Task: estimate the r²SCAN+rVV10 result for Fe3Se7 in C2/c.
Answer: ΔEf -0.3 eV/atom

Task: estimate the r2SCAN result for the (11-20) surface of SrSn3O4 in P-62c.
Answer: surface energy γ 0.5 J m-2

Q: What does HSE06 give for S4Sc2Sn in Pnma?
A: The computed band gap is 2.0 eV.

Q: What does r²SCAN+U give for K2Ni2O3 in I213?
A: The bulk modulus K is 37 GPa.

Task: estimate the PBEsol result for Ba2GePd in P21/m.
Answer: mass density 6.13 g/cm3 and total density of states (TDOS) at EF 0.22 per eV per atom

Task: estimate the r2SCAN result for CeMn7Pt24 in Pm-3m.
Answer: maximum atomic magnetic moment μ_max 4.13 Bohr magnetons, net magnetization 0.78 T, absolute DOS spin polarization at EF 17 % and min(E_non-FM) − EFM 14 meV per magnetic atom

Q: What does r²SCAN+rVV10 give for ordered CsTaTe1.5S1.5 in C2?
A: The G is 11 GPa and the Young's modulus is 27 GPa.

Task: estimate the r2SCAN result for a neutral Nb vacancy in Na3Mg2NbO6 in P6322.
Answer: M_tot(with vacancy) − M_tot(pristine) 5 Bohr magnetons

Q: What does HSE06 give for YCrO4 in I41/amd?
A: The V/N is 13 Å³ per atom.
As measured, YCrO4 (I41/amd) has a volume of 13.17 Å³/atom (diffraction).

Task: estimate the r²SCANh result for In3Ga27Rh2O48 in P1.
Answer: V/N 11 Å³ per atom

Task: estimate the r2SCAN result for AuMn2Te6 in P21/c.
Answer: bulk modulus K 44 GPa

Task: estimate the DD-RSH-CAM with spin-orbit coupling result for CsRbSn2P2 in P3m1.
Answer: computed excess of the smallest direct bandgap over the fundamental bandgap at the DD-RSH-CAM level 0.00 eV

Task: estimate the r2SCAN result for Al8CsMg4P3Te12 in I-4.
Answer: ΔEf -0.8 eV/atom

Task: estimate the r²SCAN+U result for LiO24Sr7Ta4V4 in P1.
Answer: ΔEf -3.2 eV/atom

Q: What does r2SCAN give for GaNb4S8 in R3m?
A: The ΔEf is -1.2 eV/atom.

Task: estimate the r2SCAN result for an interstitial oxygen atom (O_{i}) in BInTi3 in Pm-3m.
Answer: binding energy for single-O insertion 3.91 eV, relaxation volume of one O interstitial 3.9 Å^3 and Δμ_tot of the cell upon incorporation of a single O atom 0.00 Bohr magnetons